wolframite-type NiMoO4 in P2/c, no. 13 (-2.4% uniaxial strain along [100]) was studied in HSE06 (remark: not the ground state), where its lowest optical phonon at the zone centre (negative if imaginary) equals 102.5 cm⁻¹.
YO2 in C2/m was studied in r²SCAN, where its volume equals 12.9 Å³ per atom. Measurements on YO2 (P21/c) find a volume of 17.16 Å³/atom (diffraction).
SrRu2GeAs in I4mm (+3% biaxial strain in the (001) plane) was studied in PBEsol, where its volume equals 19.3 Å³ per atom.
the silver platinum silicide AgPt2Si in C2/m, no. 12 was studied in PBEsol, where its density of states within about 0.2 eV of the Fermi level equals 0.308 states/eV per atom, its shear modulus (Hill average) equals 36.67 GPa, its Young's modulus (Hill average) equals 102.5 GPa, its Poisson's ratio (Hill average) equals 0.397, its longitudinal speed of sound in a polycrystal equals 3.865 km/s and its transverse speed of sound in a polycrystal equals 1.596 km/s.